## Ni-Pd-Au compound Ni₂Pd₃Au (space group Cmmm)
GGA-PBEsol results
volume: 13.7 Å³ per atom

## lithium mercury indium sulfide (LiHg₂InS₄) (space group I-4)
GGA-PBEsol results
CBM effective mass: 0.14 m₀

## Nb-Mo-Al compound NbMo₂Al (space group P4/mmm)
PET-MAD-S 1.6 (machine-learned potential) results
formation enthalpy: -0.10 eV atom⁻¹

## fergusonite YNbO4 (space group C2/c)
GGA-PBEsol results
volume: 12.1 Å³ per atom
observed: volume = 12.36 Å³/atom (diffraction)

## Sr-Ca-Ag-Mg compound SrCaAgMg (space group Pm), 1 + 1 superlattice
GGA-PBEsol results
calculated band gap: 0.00 eV

## TiAg (space group Pmma)
LDA (VWN) results
remark: doubtful: the result may owe much to the strain of another method's geometry
maximum site-projected spin moment: 0.471 Bohr magnetons

## strontium gallium niobium oxide (Sr₂GaNbO₆) (space group Fm-3m)
r²SCAN results
remark: doubtful
CBM effective mass: 1.29 m₀

## Rh₂Ca₂SiGeN₂ (space group P2₁/m), 2 + 2 superlattice
r²SCAN results
formation enthalpy: -1.01 eV atom⁻¹